DFT results

DFT (r2SCAN) run on VTiNb2O8 in No. 65 finished: density of states within about 0.4 eV of the Fermi level = 0.348 states/eV per atom, spin polarisation near the Fermi level = 63.64 %, largest spin moment on one atom = 1.834 μB
WC run on Sn2CoCu4S7 in No. 5 (remark: not the ground state; doubtful: it includes the strain energy of another functional's geometry) finished: energy of formation = -0.3 eV per atom
PET-MAD-S 1.6+D3(BJ) (machine-learned potential) run on CF4 in Fdd2 finished: energy of formation = -2.0 eV per atom
hybrid DFT (HSE06) run on CdPt2Sc in No. 123, on the lattice of ScPt2Zn finished: density of states within about 0.2 eV of the Fermi level = 0.183 states/eV per atom, mean Fermi velocity = 10.85 10⁵ m/s
AM05 run on SnGaTi4 in No. 187, +1% biaxial strain in the (0001) plane finished: density of states within about 0.2 eV of the Fermi level = 1.080 states/eV per atom
PET-OMat-S (machine-learned potential) run on FeCoAs in No. 216 (remark: without LO-TO splitting) finished: top optical phonon = 278 cm⁻¹
SevenNet-0 (machine-learned potential) run on chalcopyrite TlCuTe2 finished: bulk modulus = 47 GPa
HSE03+SOC run on GaAlIn8P6Sb4 in No. 5, +4.5% shear strain between [100] and [010] finished: calculated band gap = 0.3 eV
DFT (LDA) run on SnCuHf in No. 186 (remark: doubtful: it includes the strain energy of another functional's geometry) finished: energy of formation = -0.3 eV per atom
DFT (r2SCAN) run on Nb5Te4 in No. 87, +1% biaxial strain in the (001) plane finished: volume = 22 Å³ per atom [measured: unstrained Nb5Te4 (I4/m): volume 21.63 Å³/atom (diffraction)]
hybrid DFT (HSE06) run on RuGe in No. 12 finished: volume = 15 Å³ per atom
DFT (PBEsol) run on FePt6Hg in P4/mmm, on the lattice of FePt6Zn finished: mean distance to the nearest neighbour = 2.673 Å, mean distance from the Hg site to its 12 nearest neighbours = 2.785 Å
PBEsol+DMFT run on MoS3 in P63 finished: largest lasting moment of a d shell in the paramagnet = 0.000 μB, largest instantaneous moment of a d shell = 1.747 μB
DFT (r2SCAN) run on Sn3Cu7 in No. 12, +3% uniaxial strain along [001] finished: lattice constant a = 14.05 Å, lattice constant b = 3.874 Å, lattice constant c = 5.609 Å, density = 8.947 g/cm³, mean distance to the nearest neighbour = 2.648 Å, shortest distance from Sn to its first shell of neighbours = 2.655 Å
DFT (r2SCAN) run on LiK2Rb3As2 in No. 166, on the lattice of Rb3K2LiSb2 finished: shear modulus (Hill average) = 4.84 GPa, Young's modulus (Hill average) = 11.95 GPa, elastic constant C11 = 17.61 GPa, elastic constant C12 = 6.26 GPa, elastic constant C13 = 1.37 GPa
DFT (r2SCAN) run on Al2Pd5Y in No. 139, at 20 GPa finished: volume = 14 Å³ per atom
hybrid DFT (HSE06) run on AlNiTa6 in No. 200 finished: density of states within about 0.2 eV of the Fermi level = 1.061 states/eV per atom
DFT (r2SCAN) run on KAsHf2O6 in No. 38, at 9 GPa finished: lattice constant a = 8.023 Å, lattice constant b = 5.612 Å, lattice constant c = 5.792 Å, density = 7.220 g/cm³, mean distance to the nearest neighbour = 2.021 Å, shortest distance from O to its first shell of neighbours = 1.767 Å
SevenNet-l3i5 (machine-learned potential) run on Zn6Hg2SeSTe6 in No. 8 finished: lowest optical phonon at the zone centre (negative if imaginary) = 24.18 cm⁻¹
DFT (r2SCAN) run on Pb4Pd3 in No. 12 finished: density = 11.85 g/cm³, mean distance to the nearest neighbour = 2.809 Å, lattice constant a = 13.15 Å, lattice constant b = 4.388 Å, lattice constant c = 5.801 Å, β of the conventional cell = 105.9 °
vdW-DF-cx run on PbGe2SeTe2 in No. 139 (remark: doubtful: it includes the strain energy of another functional's geometry) finished: energy of formation = -0.2 eV per atom
AM05 run on Be2Hg2MgTe5 in No. 119 (remark: doubtful: it includes the strain energy of another functional's geometry) finished: energy of formation = -0.3 eV per atom
hybrid DFT (HSE06) run on CaPbGe2O6 in Fm-3m finished: calculated band gap = 1.5 eV
DFT (r2SCAN) run on CuRb5O2Te in No. 123 finished: calculated smallest direct gap = 1.134 eV
DFT (PBEsol) run on Sn3AgAu4Sr2 in No. 115, +1% biaxial strain in the (001) plane finished: density of states within about 0.2 eV of the Fermi level = 0.358 states/eV per atom, energy relative to the unstrained cell = 0.848 meV/atom, mean in-plane stress, positive in tension = 0.610 GPa
DFT (LDA) run on Al3GaMn in No. 74, no spin finished: density of states within about 0.2 eV of the Fermi level = 0.544 states/eV per atom
DFT (r2SCAN) run on indium bismuthide in No. 11 finished: volume = 30 Å³ per atom [measured: InBi (P4/nmm): volume 29.88 Å³/atom (diffraction)]
hybrid DFT (HSE06) run on Ag2CaSe2 in No. 164 finished: calculated band gap = 1.5 eV
DFT (PBEsol) run on NiTi7 in No. 229 finished: density of states within about 0.2 eV of the Fermi level = 1.987 states/eV per atom, shear modulus (Hill average) = 27.12 GPa, Young's modulus (Hill average) = 75.80 GPa, elastic constant C11 = 141.8 GPa, elastic constant C12 = 114.1 GPa, elastic constant C44 = 42.36 GPa
DFT (LDA) run on GeHf4S7Se3 in No. 156 (remark: doubtful: it includes the strain energy of another functional's geometry) finished: energy of formation = -1.3 eV per atom
PET-OMat-S (machine-learned potential) run on Zn2CoMn in No. 139 finished: shear modulus (Hill average) = 46.84 GPa, Young's modulus (Hill average) = 124.3 GPa, elastic constant C11 = 149.3 GPa, elastic constant C12 = 123.7 GPa, elastic constant C13 = 99.50 GPa, elastic constant C33 = 141.4 GPa
DFT (PBEsol) run on ZnAu6Ti in No. 123 finished: energy of formation = -0.2 eV per atom